Calculated properties

Crystal	Symmetry	Case	Method	Volume [Å³/atom]	measured
Mo6SnGa	P4/mmm	-	HSE06	15.8	-
orthorhombic TaSr2NO3	Immm	external pressure of 2 GPa	HSE06	14.5	-
CaO2	I4/mmm	at 4 GPa	PBEsol	11.3	-
orthorhombic HgZn3Se4	Fmm2	chemically ordered, Aem2	r2SCAN	24.3	-
tetragonal Mg2SrBaSi2	P4mm	-	LDA	25.7	-
tetragonal La2Sb	I4/mmm	biaxially strained by +2.4% in the (001) plane	r2SCAN	34.1	unstrained La2Sb (I4/mmm): volume = 32.32 Å³/atom (diffraction)
monoclinic Ti4CrNbSi2C8	Pm	-	PET-OMat-S (machine-learned potential)	12.3	-
TaW5Cr	Fmm2	-	r2SCAN	15.6	-
rhombohedral Hf4Ca3SrSb8	R-3m	-	PBEsol	27.4	-
beta-SnSe	-	-	r²SCAN+rVV10	26.5	SnSe (Fm-3m): volume = 27.27 Å³/atom (diffraction)
σ-Ta2Al	P42/mnm	+1.2% biaxial strain in the (110) plane	PBEsol	17.0	-
SbAlP2	P-4m2	at 2 GPa	PBEsol	23.7	-
tetragonal OsO4	I-42m	-	rev-vdW-DF2	16.1	OsO4 (C2): volume = 16.43 Å³/atom (diffraction)
NaCrSe2	P-3m1	-	LDA	19.4	NaCrSe2 (R-3m): volume = 20.34 Å³/atom (4 K, diffraction)
orthorhombic Zn3Hg2CdSe6	Pmm2	-	HSE06	26.1	-
tetragonal BaNa2SiSe4	I-42m	-	MACE-MPA-0 (machine-learned potential)	28.8	-
tetragonal SnHfZn3O7	I4mm	-	r2SCAN	12.7	-
orthorhombic AlCo2Ta2As	Pmn21	-	MACE-MPA-0 (machine-learned potential)	15.7	-
rhombohedral WNb2Hf2C5	R3m	external pressure of 3 GPa	MACE-MPA-0 (machine-learned potential)	11.5	-
tetragonal In4CoMn3	P4/mmm	-	MACE-MPA-0 (machine-learned potential)	17.2	-
rhombohedral CuGaS2	R-3m	-	MACE-MPA-0+D3(BJ) (machine-learned potential)	18.8	CuGaS2 (I-42d): volume = 18.75 Å³/atom (diffraction)
hexagonal BN	-	-3.6% [1-100] uniaxial strain	rev-vdW-DF2	8.7	unstrained BN (P63/mmc): volume = 9.04 Å³/atom (diffraction)
rhombohedral B13P2	R-3m	-	LDA	8.7	-
hexagonal AlTi3	P63/mmc	biaxially strained by +1% in the (11-20) plane	PBEsol	16.3	unstrained AlTi3 (P63/mmc): volume = 16.72 Å³/atom (300 K, diffraction)
orthorhombic NaSb3O4Br2	Amm2	-	PBEsol	17.7	-
tetragonal SnRh2Cr	I4/mmm	-	PBEsol	14.7	-
orthorhombic Ti2Hf4SiGe3	Amm2	+1.2% [100] uniaxial strain	PBEsol	17.4	-
orthorhombic Au3Ge	Pmmn	-	PBEsol	17.2	-
V2NbGa2	P4/mbm	-	PBEsol	14.6	-
trigonal Al2B6N5P3	P3m1	+2% [1-100] uniaxial strain	GFN1-xTB (tight binding)	9.8	-
Nb2Rh2InSb	I-42d	-	PBEsol	19.1	-
orthorhombic Hf2AgCuK2Te6	Amm2	-	PBEsol	28.6	-